Computed values

According to r2SCAN, Tl4ScIn3S8 [Cc] has a volume per atom of 28.4 A^3/atom.
According to r2SCAN, Y₁₂Co₅Al [Immm, no. 71] has a volume per atom of 24.7 A^3/atom.
At the r2SCAN level, Be4PaN4 [I41/amd] shows a volume per atom of 9.3 A^3/atom.
According to r2SCAN, Zr6Pd2Zn [I4/mmm] has a volume per atom of 20.1 A^3/atom.
According to r2SCAN+rVV10, NiIrGe2 [P21] has a volume per atom of 13.6 A^3/atom.
At the r2SCAN level, AlN (aluminium nitride) [Pbam, no. 55] shows a volume per atom of 10.6 A^3/atom. In experiments on AlN (P63mc), the volume is 10.43 Å³/atom (diffraction).
At the HSEsol level, K40Cu7SbO16Se8 [Fmm2] shows a volume per atom of 26.6 A^3/atom.
At the r2SCAN level, ordered Zr₀.₅Ti₀.₅O₂ [P2, no. 3] shows a volume per atom of 11.3 A^3/atom.
At the r2SCAN level, Pt₃GaSi₅ [P1̄, no. 2] shows a volume per atom of 16.1 A^3/atom.
According to r2SCAN, SrUO4 [Pbcm] has a volume per atom of 14.9 A^3/atom.
At the PBEsol level, V3C2 [Cmcm] shows a volume per atom of 9.5 A^3/atom.
According to PBEsol, HfGa [Cmcm, no. 63] has a volume per atom of 18.1 A^3/atom. As measured, HfGa (Pbcm) has a volume of 18.35 Å³/atom (diffraction).